Computed values

formula & space group & system & functional & calculated band gap E$_g$ [eV] & observed \\
\hline
WTaSi$_2$C$_4$ & P3m1 & - & HSE06 & 0.00 & - \\
SrCa$_2$Cd & P4mm & - & HSE06 & 0.00 & - \\
Zr$_2$SnSe$_6$ & P-3m1 & - & r²SCAN+rVV10+SOC & 0.49 & - \\
CsBaSrO6I & R3 & - & HISS & 5.06 & - \\
Pd$_2$CuZn$_5$ & I4/mmm & - & PBEsol & 0.00 & - \\
WTaMo$_4$ & Cmmm & - & HSE12s & 0.00 & - \\
K2NiF4-type Ca2SiO4 & I4/mmm & - & B3PW91 & 6.42 & - \\
BaZrO$_3$ & I4/mcm & ε$_{biax}$ = +3% in the (001) plane & r2SCAN & 3.47 & unstrained BaZrO3 (perovskite, Pm-3m): band gap 5.0 eV (powder, optical spectroscopy) \\